r2SCAN run on PdCs2Cl2F3 [P4/mmm] finished: volume = 27.0 Å³/atom
r2SCAN run on SnF2 [P-3m1] finished: volume = 13.1 Å³/atom; vs experimental value: SnF2 (P212121): volume = 18.11 Å³/atom (diffraction)
PBEsol run on PbCs2ClF3 [I4mm] finished: volume = 28.3 Å³/atom
r2SCAN run on Ga3PtIr2Zr3 [P-62m] finished: volume = 17.3 Å³/atom
r2SCAN run on TaKTe2 [P63/mmc] finished: volume = 28.0 Å³/atom
r2SCAN run on SnInPd4Mn2 [R-3m] finished: volume = 16.3 Å³/atom
r²SCAN+rVV10 run on Ba2NaNH2 [R-3m] finished: volume = 20.3 Å³/atom
r2SCAN run on UBa2N2S2 [I4/mmm] finished: volume = 22.2 Å³/atom